Formula  Space group  Case  Method  Remark  Result  experimental value
Ga$_{5}$N$_{2}$SbAs$_{2}$  #1  -  MACE-MPA-0 (machine-learned potential)  -  volume per atom 19.1 A^3/atom  -
MoPO5  No. 85  Ge_P, 1/4 substitution  PBEsol  -  M$_{tot}$ per cell 2.998 μ_B; highest spin magnetic moment among all atomic sites 0.605 μ_B  -
Al$_{6}$P$_{5}$N  #157  neutral interstitial N, pure-element reservoirs, 36-atom supercell  vdW-DF  doubtful: it includes the strain energy of another functional's geometry  energy of formation 1.40 eV  -
ordered Ge$_{0.0625}$Si$_{0.9375}$  #8  neutral vacant Si site (site 3 of 15), supercell size: 48 atoms, chemical potential limit: Si-rich  MACE-MPA-0 (machine-learned potential)  -  energy of formation 2.56 eV  -
rock-salt ZnO  Fm-3m  neutral O vacancy, 32-atom cell, O-rich  PBE  -  energy of formation 3.89 eV  -
Cu2CdTiS4  No. 121  (100) slab, 13.6 Å slab  HSE06+D3(BJ)  -  IP 6.94 eV  -
ZrCl$_{3}$  #193  Hf at the Zr position, 16.7% Hf substitution  vdW-DF-cx  -  electronic DOS in a window of about ±0.4 eV centered on the Fermi energy 0.274 states/eV per atom  -
CuScS$_{2}$  #156  -  MACE-MPA-0 (machine-learned potential)  -  volume per atom 18.4 A^3/atom  volume = 18.40 Å³/atom (diffraction)